r²SCAN predicts that Sb₄S₃ (space group No. 62) (remark: with a line 100% as strong at 338 cm⁻¹) has a frequency of the most intense infrared-active mode of 288 cm⁻¹.
r²SCAN predicts that Ba₅OS₄ (space group No. 166) (remark: with a line 83% as strong at 157 cm⁻¹) has a frequency of the most intense infrared-active mode of 151 cm⁻¹.
r²SCAN+rVV10 predicts that stannite AZTS has a frequency of the most intense infrared-active mode of 326 cm⁻¹, an IIR of the most intense line of 596 km/mol per formula unit, a total IR intensity per unit volume of 10.43 km/mol per Å³, a fraction of the total IR intensity in the strongest line of 32 % and a maximum zone-center phonon frequency without the nonanalytic correction of 344 cm⁻¹.
r²SCAN gives MgCr2O4 (space group Fd-3m) a frequency of the most intense infrared-active mode of 467 cm⁻¹, an IIR of the most intense line of 2999 km/mol per formula unit, a total IR intensity per unit volume of 64.51 km/mol per Å³, a fraction of the total IR intensity in the strongest line of 64 % and a maximum zone-center phonon frequency without the nonanalytic correction of 683 cm⁻¹. When MgCr2O4 (Fd-3m) is measured, the highest zone-centre phonon is 684 cm⁻¹ (single crystal, Raman).